DFT results

We ran MACE-MPA-0 (machine-learned potential) on NiVO4 (space group C2/m) and found that its bulk modulus is 97 GPa.
We ran DFT-LDA on NbRu2Ag (space group P4/mmm) (remark: doubtful: it includes the strain energy of another functional's geometry) and found that its energy of formation is 0.10 eV/atom.
When HfSn₂Se₆ (space group R-3, #148) (+2% biaxial strain in the (0001) plane) is calculated with DFT-LDA, the density of states within about 0.2 eV of the Fermi level is 0.193 states/eV per atom.
When PuGa (space group P4/mmm, #123) is calculated with v2-sregTM (remark: not the ground state), the density of states within about 0.2 eV of the Fermi level is 1.808 states/eV per atom, the mean Fermi velocity is 2.169 10⁵ m/s, the spin polarisation near the Fermi level is 70.42 % and the largest spin moment on one atom is 5.323 μB.
We ran MACE-MPA-0 (machine-learned potential) on Hf4SnBN4 (space group I4/m) and found that its energy of formation is -1.16 eV/atom.
When Pb₂CdCl₆ (space group P-31m, #162) is calculated with HSE, the calculated smallest direct gap is 4.061 eV.
When TiO2 (P42/mnm) is measured, the volume is 10.39 Å³/atom (diffraction). When TiO₂-II (space group Pbcn, #60) is calculated with r²SCAN, the volume is 10.3 Å³/atom.
When HgZn₆Te₇ (space group R3m, #160) is calculated with r²SCAN, the mean electron mass is 0.09 m_e.
When LaTlS₂ (space group R-3m, #166) (P2/m order with 50% unlike pairs) is calculated with HSE (remark: doubtful: it includes the strain energy of another functional's geometry), the energy relative to the R-3m order is 0.008 meV/atom.
When Sc₂TiGe (space group Cmcm, #63) is calculated with r²SCAN, the density of states within about 0.2 eV of the Fermi level is 0.460 states/eV per atom, the spin polarisation near the Fermi level is 18.95 %, the shear modulus (Hill average) is 47.38 GPa, the Young's modulus (Hill average) is 119.8 GPa, the largest spin moment on one atom is 1.879 μB and the Poisson's ratio (Hill average) is 0.264.
We ran GGA-PBEsol on PbCdSe2 (space group P63mc) and found that its calculated smallest direct gap is 1.165 eV.
We ran TPSS on Nb₃CrAl₂B₂ (space group P3m1, #156) and found that its energy of formation is -0.31 eV/atom.
We ran GGA-PBEsol on KNbO3 (space group Amm2) (+1.5% shear strain between [001] and [100]) and found that its energy relative to the unstrained cell is 0.673 meV/atom and its shear stress is 1.205 GPa.
We ran PET-OMat-S (machine-learned potential) on PtPd₆Cd (space group P4/mmm, #123) (remark: without LO-TO splitting) and found that its top optical phonon is 198 cm-1.
When C₁₂H₁₄N₄O₆Zn (space group P-1, #2) is calculated with r²SCAN (remark: doubtful), the hole mass (harmonic mean over directions) is 2.805 m_e.
We ran PET-OMat-S (machine-learned potential) on CaCu₃InS₄ (space group Ama2, #40) and found that its volume is 19.9 Å³/atom.
We ran GGA-PBEsol on CuAgCdGeSe₂Te₂ (space group P1, #1) and found that its volume is 26.7 Å³/atom.
When HfRh₄In₂Si (space group P4/mmm, #123) is calculated with r²SCAN, the density is 11.25 g/cm³, the mean distance to the nearest neighbour is 2.697 Å, the lattice constant a is 4.268 Å, the lattice constant c is 6.867 Å and the mean distance from the In site to its first shell of neighbours is 2.854 Å.
We ran r²SCAN on NbW2MoS8 (space group Pmm2) and found that its density of states within about 0.4 eV of the Fermi level is 0.264 states/eV per atom.
We ran GGA-PBEsol on In₂BiS₄ (space group Imma, #74) (+1.5% uniaxial strain along [010]) and found that its energy relative to the unstrained cell is 0.641 meV/atom and its uniaxial stress, positive in tension is 0.430 GPa.
We ran PET-OMat-S (machine-learned potential) on MnCo₅Zn₆ (space group Cmmm, #65) and found that its energy of formation is 0.01 eV/atom.
We ran GGA-PBEsol on Ba₄Co₄SiGe₃ (space group I4mm, #107) (+1% biaxial strain in the (001) plane) and found that its calculated band gap is 0.00 eV.
When Nb₅W₄Mo (space group P4/mmm, #123) is calculated with r²SCAN, the density of states within about 0.2 eV of the Fermi level is 0.663 states/eV per atom, the shear modulus (Hill average) is 71.88 GPa, the Young's modulus (Hill average) is 195.9 GPa, the elastic constant C11 is 389.4 GPa, the elastic constant C12 is 168.3 GPa and the elastic constant C13 is 161.3 GPa.
When Li₂CaMgF₆ (space group R3, #146) is calculated with GGA-PBEsol, the shear modulus (Hill average) is 33.00 GPa, the Young's modulus (Hill average) is 82.79 GPa, the elastic constant C11 is 110.5 GPa, the elastic constant C12 is 42.88 GPa and the elastic constant C13 is 31.67 GPa.